Computed values

We ran PET-OMAD-S (machine-learned potential) on TaTiC2 [P4/mmm] and found that its volume is 10.4 Å³ per atom.
When Ga3Al2As3Sb2 [R3m] is calculated with PBEsol, the volume is 25.2 Å³ per atom.
When orthorhombic NiGe is calculated with PBE, the volume is 13.8 Å³ per atom. In the lab, it shows a volume of 13.40 Å³/atom (diffraction).
When InAlO3 [C2/m, No. 12] is calculated with PBE, the volume is 12.2 Å³ per atom.